Calculated properties

At the r2SCAN+rVV10 level, gold sulfide (AuS) (P2₁/c) shows a bulk modulus of 57 GPa.
At the r²SCAN level, lithium calcium scandium oxide (Li₂Ca₅Sc₄O₁₀) (R3̄m) shows a formation energy of -2.96 eV per atom.
At the r²SCAN level, half-Heusler TaPtGa (temperature: 300) shows a lattice thermal conductivity in its best direction at 300 K by the Boltzmann equation in r2SCAN of 30.41 W/(m K), a mean lattice thermal conductivity with one isotope of each element at 300 K by the Boltzmann equation in r2SCAN of 30.89 W/(m K), a share of the heat-carrying phonons' scattering that is by four-phonon collisions at 300 K by the Boltzmann equation in r2SCAN of 4.7 %, a free path beyond which half of the heat is carried at 300 K by the Boltzmann equation in r2SCAN of 86.6 nm, a lattice thermal conductivity along a at 300 K by the Boltzmann equation in r2SCAN of 30.41 W/(m K) and a lattice thermal conductivity along b at 300 K by the Boltzmann equation in r2SCAN of 30.41 W/(m K).
At the r²SCAN level, ZnSn3O6 (Ia-3) shows a density of 6.56 g/cm³, an energy above competing phases of 292 meV/atom, a cohesive energy of 4.27 eV/atom and a states at Fermi level of 0.21 per eV per atom.
At the r²SCAN level, CsRbZrTe3 (P21/c) shows a calculated least direct gap of 1.18 eV.
At the r²SCAN level, KHI₂ (P2₁/c) (gap: HSE06, wavelength: 589, thickness: 500) shows a calculated Kane energy of the transition across the least direct gap of 4.03 eV.
According to r²SCAN, a (101̄3) slab of Cs₂GeH₃ (P3m1) has a surface energy of 0.15 J/m².
According to r²SCAN, tetragonal Mo₅Si₃ (spin-orbit: if heavy) has a logarithmic mean energy of the phonons that couple of 22.0 meV, a London penetration depth without defects in r2SCAN, with any correction for spin-orbit coupling of 70 nm, a coherence length without defects in r2SCAN, with any correction for spin-orbit coupling of 259 nm, a spread of the superconducting gap over the Fermi surface in r2SCAN, with any correction for spin-orbit coupling of 40 % and a product of λ and the phonons' mean square energy in r2SCAN, with any correction for spin-orbit coupling of 299 meV².
At the r²SCAN level, TiSi₅O₁₂ (C2) shows a net magnetic moment of 0.00 μB per atom.
According to HSE06, on the structure from r2SCAN+rVV10, CdI2-type GeI₂ has an electronic permittivity in HSE06 of 7.03.
According to r²SCAN, Ca₂Ni intermetallic (Pnma) has a formation energy of -0.08 eV per atom.
According to r2SCAN+rVV10, Os₄Te₃Se₅ (R3) has a volume of 19.3 Å³ per atom.
According to r²SCAN, a (112̄0) slab of Ba₂Sr₃P₃H (P6₃cm) has a surface energy of 0.61 J/m².
According to r²SCAN, cobalt sulfide (Co₉S₈) (Fm3̄m) has a volume of 13.5 Å³ per atom. When it is measured, the volume is 14.39 Å³/atom (diffraction).
At the r2SCAN+U level, SmFeO3 (R3c) shows a bulk modulus of 152 GPa. In the lab, SmFeO3 (orthorhombic perovskite, Pnma) shows a bulk modulus of 183 GPa (powder, synchrotron XRD in diamond anvil cell).
According to Boltzmann equation in PET-MAD, on a structure that the potential relaxed and DFT didn't, magnesium cadmium selenide (Mg₃Cd₅Se₁₆) (R3̄) (temperature: 300) has a share of the lattice thermal conductivity that is tunnelling between modes at 300 K by the Boltzmann equation in a learned potential of 17.15 %, a share of the heat-carrying phonons' scattering that is by four-phonon collisions at 300 K by the Boltzmann equation in a learned potential of 7.0 %, a free path beyond which half of the heat is carried at 300 K by the Boltzmann equation in a learned potential of 36.0 nm, a lattice thermal conductivity along a at 300 K by the Boltzmann equation in a learned potential of 1.39 W/(m K), a lattice thermal conductivity along b at 300 K by the Boltzmann equation in a learned potential of 1.39 W/(m K) and a lattice thermal conductivity along c at 300 K by the Boltzmann equation in a learned potential of 1.38 W/(m K).
At the phonons at Γ and the response to a field (r2SCAN+rVV10) level, BiSbTe₃ (C2/m) (temperature: 600, bands: hse06, carriers: electrons, doping: 19) shows a static permittivity, as AMSET was given it of 59.6 and a polar phonon's effective energy of 14 meV.
At the r²SCAN level, CuHgZnGaTe₄ (I4̄) shows a calculated band gap of 0.43 eV.
At the r2SCAN+rVV10 level, mercury gallium telluride (HgGa₂Te₂) (P6̄m2) shows a density of 6.32 g/cm³ and a cohesive energy of 2.64 eV/atom.
At the HSE06 level, magnesium zinc sulfide (MgZn₄S₅) (Imm2) shows a calculated band gap of 3.59 eV.
At the r²SCAN level, terbium yttrium nitride (Tb₃YN₂) (P6₃/mmc) shows a volume of 21.1 Å³ per atom.
At the phonons at Γ and the response to a field (r2SCAN) level, Co3IrGe3Sb6Te3 (R-3) (temperature: 300, bands: hse06, carriers: electrons, doping: 19) shows a static permittivity, as AMSET was given it of 31.3 and a polar phonon's effective energy of 25 meV.
According to r²SCAN, Al₈Ti₈Ta₅Nb₃O₄₈ (Cm) has a volume of 10.3 Å³ per atom.
At the HSE06 level, In₇Sb₃Te₆ (F222) (remark: with a line 94% as strong at 182 cm⁻¹) shows a strongest infrared line in HSE06 of 145 cm⁻¹.
According to r²SCAN, KNaTaWO₆ (R3m) has a shear modulus of 125 GPa and a Young's modulus of 315 GPa.
At the r²SCAN level, Mg₂AlO₂(BO₃) (P2/m) shows a volume of 9.2 Å³ per atom.
According to r²SCAN, Ag3Au2In (C2/m) has a net magnetic moment of 0.00 μB per atom.
At the r2SCAN, of the electrons alone, at long wavelengths level, Zn8(NH2)8ClF7 (P1) shows a birefringence of 0.090 and a refractive index of 1.628.
According to Boltzmann equation in the hybrid HSE06, niobium oxide (Nb₂O₅) (C2) (remark: relaxed again into space group C2/m, with a volume 57% larger than its try's) has a share of the lattice thermal conductivity that is tunnelling between modes at 300 K by the Boltzmann equation in HSE06 of 15.74 %, a ratio of the best direction's lattice thermal conductivity to the worst's at 300 K by the Boltzmann equation in HSE06 of 2.35, a lattice thermal conductivity in its worst direction at 300 K by the Boltzmann equation in HSE06 of 1.80 W/(m K), a mean width of the phonons, as a share of their frequency, at 300 K by the Boltzmann equation in HSE06 of 7.07 % and a mean lattice thermal conductivity in HSE06 at 300 K of 3.4 W/(m K). In experiments on Nb2O5 (amorphous), the thermal conductivity is 1 W/(m K) (film, 298 K, before heating, picosecond thermoreflectance).
According to r2SCAN, from the Fermi surface, CaY₂Au₆ intermetallic (I4/mmm) has a mean plasma frequency of 4.15 eV.
At the r²SCAN level, InAsS3 (Cmc21) shows an electronic permittivity by r2SCAN of 9.49.
At the r²SCAN level, scandium titanium boride (ScTi₂B₆) (P6/mmm) shows a density of 4.22 g/cm³, an energy above competing phases of -2 meV/atom, a cohesive energy of 6.64 eV/atom and a states at Fermi level of 0.18 per eV per atom.